Compound & Space group & Case & Theory & Volume per atom [Å3/atom] & expt. \\
\hline
ZnGeP2 & Pmn21 & - & HSE06 & 20.2 & ZnGeP2 (I-42d): volume 20.05 Å³/atom (diffraction) \\
B3 BeS & - & +0.75% biaxial strain parallel to (111) & SevenNet-0 (machine-learned potential) & 14.6 & - \\
BaCuSeF & P4/nmm & - & PET-MAD-S 1.6 (machine-learned potential) & 20.4 & - \\
IrTiHf2O8 & C2/m & -3% biaxial strain parallel to (001) & MACE-MPA-0 (machine-learned potential) & 11.7 & - \\
BiRuNaSbO6 & R3 & -1.2% biaxial strain parallel to (0001) & r2SCAN & 13.0 & - \\
V3Te2Se4 & Cm & -1% uniaxial strain parallel to [010] & rev-vdW-DF2 & 21.1 & - \\
Li2BaSiO4 & I-42m & +2% biaxial strain in the (100) plane & r2SCAN & 12.6 & unstrained Li2BaSiO4 (P63cm): volume 12.55 Å³/atom (298 K, diffraction) \\
NbTiSc2Ge2 & P-4m2 & +1.5% biaxial strain parallel to (001) & PET-OMAD-S (machine-learned potential) & 18.6 & - \\
RuRbS2 & C2/c & under 4.5 GPa pressure & PBEsol & 21.8 & - \\
TiO2 & P6222 & P3221 before optimization & AM05 & 19.8 & TiO2 (P42/mnm): volume 10.39 Å³/atom (300 K, diffraction) \\
CoPbCsH6 & Cm & - & r2SCAN & 14.5 & - \\
MoMn2N & R3m & - & N12 & 10.4 & - \\
Nb3B4 & Immm & +1.6% biaxial strain parallel to (010) & r2SCAN & 10.7 & unstrained Nb3B4 (Immm): volume 10.97 Å³/atom (diffraction) \\
Au4V & C2/m & - & HSE06 & 17.2 & - \\
γ-MoC & - & - & WC & 10.2 & - \\
Hf2Sn3S6Se4 & P3m1 & at 3 GPa & SCAN+rVV10 & 22.2 & - \\